Simulation summary

CoSO4·H2O (space group C2/c, no. 15) by r2SCAN+U => bulk modulus B0 61 GPa [experimental value: bulk modulus 53 GPa (single crystal, 295 K, single-crystal XRD in a diamond anvil cell)]
Hf3FeRu4 (space group P4/mmm, no. 123) by r²SCAN => bulk modulus B0 211 GPa
ScFe2In (space group Pmma, no. 51) by r²SCAN => bulk modulus B0 95 GPa
V3Sb2S6 (space group P63/mcm, no. 193) by r²SCAN => bulk modulus B0 54 GPa
Ni4Pt5 (space group I4/mmm, no. 139) by r²SCAN => bulk modulus B0 230 GPa
NiPd3 (space group P4/mmm) by r²SCAN => bulk modulus B0 187 GPa
Ba5TeSe4 (space group Immm) by r2SCAN+rVV10 => bulk modulus B0 38 GPa
BaSr2Ag2Sn2 (space group R-3m) by r²SCAN => bulk modulus B0 32 GPa
ordered Sr0.2Ca0.8S (space group C2/m, no. 12) by r²SCAN => bulk modulus B0 59 GPa
SrPt3Ga4 (space group P4/mmm, no. 123) by r²SCAN => bulk modulus B0 110 GPa
SrAg2Au (space group Cmcm, no. 63) by r²SCAN => bulk modulus B0 64 GPa
Ba3Sc4O9 (space group R-3m, no. 166) by r²SCAN => bulk modulus B0 131 GPa
C8H5KO4 (space group Pca21, no. 29) by r2SCAN+rVV10 => bulk modulus B0 16 GPa
Ca8Pt2Au3 (space group Cmmm) by r²SCAN => bulk modulus B0 45 GPa
BaSc2(SeO3)4 (space group P-1, no. 2) by r²SCAN => bulk modulus B0 43 GPa
Ti2TeS3 (space group Pm) by r2SCAN+rVV10 => bulk modulus B0 33 GPa
Zr3Si2 (space group P4/mbm) by r²SCAN => bulk modulus B0 138 GPa
Nb4CrRu3 (space group P4/mmm, no. 123) by r²SCAN => bulk modulus B0 240 GPa
Na2BO2(OH) (space group Pnma, no. 62) by r²SCAN => bulk modulus B0 53 GPa
Ti3Ni5P4 (space group Pm, no. 6) by r²SCAN => bulk modulus B0 200 GPa
Cs2CoI4 (space group Pnma, no. 62) by r2SCAN+U+rVV10 => bulk modulus B0 12 GPa
MnRh4Al3 (space group I4/mmm, no. 139) by r²SCAN => bulk modulus B0 206 GPa
BaY2ZnS5 (space group I4/mcm, no. 140) by r²SCAN => bulk modulus B0 72 GPa
Sr4MnRuO8 (space group Cmmm, no. 65) by r2SCAN+U => bulk modulus B0 127 GPa
UPd5Al2 (space group I4/mmm, no. 139) by r²SCAN => bulk modulus B0 149 GPa
L21 HoAu2In by r²SCAN => bulk modulus B0 106 GPa
Ag3TaS4 (space group P-43m, no. 215) by r2SCAN+rVV10 => bulk modulus B0 26 GPa
Y3Rh4Ge4 (space group Immm, no. 71) by r²SCAN => bulk modulus B0 142 GPa
Sr2MnIrO6 (space group I4/m, no. 87) by r2SCAN+U => bulk modulus B0 150 GPa
La2CuAl2 (space group C2/m, no. 12) by r²SCAN => bulk modulus B0 44 GPa
SrRh4As12 (space group Im-3, no. 204) by r²SCAN => bulk modulus B0 119 GPa
FePt2 (space group P-62m) by r²SCAN => bulk modulus B0 232 GPa